formula; symmetry; system; expt.; theory; remark; result
hafnium germanate (HfGeO4); P-421m, #113; -; -; hybrid DFT (HSE06); -; theoretical direct band gap 4.420 eV
Ba4SbTe2Br; I4/mmm; (100) surface, 10.3 Å film; -; HISS; -; theoretical direct band gap 1.366 eV
HgAg2GeS2Te2; Fmm2, #42; (110) surface plane, 9.0 Å thick; -; DFT (LDA); doubtful: the cells may differ in a second way, such as a distortion that only some of them made, so their differences needn't come from the stated change; theoretical direct band gap 1.219 eV
TlAuI6; C2/m; (100) surface, 21.6 Å film; -; hybrid DFT (HSE06); -; theoretical direct band gap 1.863 eV
CaRa2SeO6; Fm-3m, #225; -; -; MS0; -; theoretical direct band gap 2.741 eV
HgZn2S3 (mercury zinc sulfide); P21, #4; -; -; DFT (r2SCAN); -; theoretical direct band gap 1.240 eV
CsKCd2Sb2 (cesium potassium cadmium antimonide); P-3m1, #164; (11-20) surface plane, 9.6 Å thick; -; HISS; -; theoretical direct band gap 1.576 eV
CdPb2SeTe2; C2/m, #12; (100) surface plane, 13.0 Å thick; -; DFT-PBEsol; -; theoretical direct band gap 0.774 eV
SrMg2F6; P-31m; -; -; hybrid DFT (HSE06); -; theoretical direct band gap 9.433 eV
Ti2GeO6; C2/c, #15; (001) surface plane, 10.1 Å thick; -; SG4; -; theoretical direct band gap 2.894 eV
Y2Cu2O5 (yttrium copper oxide); C2/m, #12; (010) surface plane, 3.9 Å thick; -; HISS; -; theoretical direct band gap 0.571 eV
ScSbSeTe2; C2/m, #12; -; -; rVV10; -; theoretical direct band gap 0.775 eV
YAgS2; C2/m; -; -; HISS+SOC; -; "theoretical direct band gap 3.527 eV; m_h* (harmonic average over directions) 0.459 mₑ"
LaAgPb; P63mc; (11-20) surface, 4.9 Å film; -; hybrid DFT (HSE06); -; theoretical direct band gap 0.691 eV
ordered YAs0.5Sb0.5; P63/mmc, #194; (11-20) surface plane, 8.3 Å thick; -; HSEsol; -; theoretical direct band gap 0.793 eV
cadmium dibromide (CdBr2); R-3m, #166; sheet, thickness of 2 layers; -; DFT (LDA); -; theoretical direct band gap 3.205 eV
Ba3GeO; Pnma; (100) surface, 7.5 Å film; Ba3GeO (Pnma): optical gap 0.58 eV (at an unstated temperature, by diffuse reflectance, on a polycrystal); hybrid DFT (HSE06); -; theoretical direct band gap 0.321 eV
15R-zinc monosulfide; -; (11-20) surface plane, 5.7 Å thick; bulk ZnS (sphalerite, F-43m): band gap 3.54 eV (298 K); DFT (LDA); -; theoretical direct band gap 2.550 eV
ordered Cs0.2Rb0.8F; C2/m, #12; -; -; DFT (r2SCAN); -; theoretical direct band gap 6.418 eV
cadmium monosulfide (CdS); Pmmn, #59; (010) surface plane, 12.7 Å thick; bulk CdS (P63mc): band gap 2.4 eV (295 K); HSEsol+SOC; -; theoretical direct band gap 2.375 eV
Ca2AgAuAs2; P-6m2; (11-20) surface, 6.6 Å film; -; HSE12s; -; theoretical direct band gap 0.601 eV
epsilon-InSe; P-6m2; sheet, 1 layer; InSe (P-6m2): optical gap 1.9 eV (film, 2 layers, 300 K, photoluminescence); HSE06@PBE; -; theoretical direct band gap 2.365 eV
In2S2Se; R-3m; sheet, 2 layers; -; HSEsol; doubtful: the cells may differ in a second way, such as a distortion that only some of them made, so their differences needn't come from the stated change; "theoretical direct band gap 1.917 eV; m_h* (harmonic average over directions) 0.465 mₑ"
zinc metasilicate (ZnSiO3); Pnma, #62; (001) surface plane, 9.6 Å thick; -; HISS; -; theoretical direct band gap 5.603 eV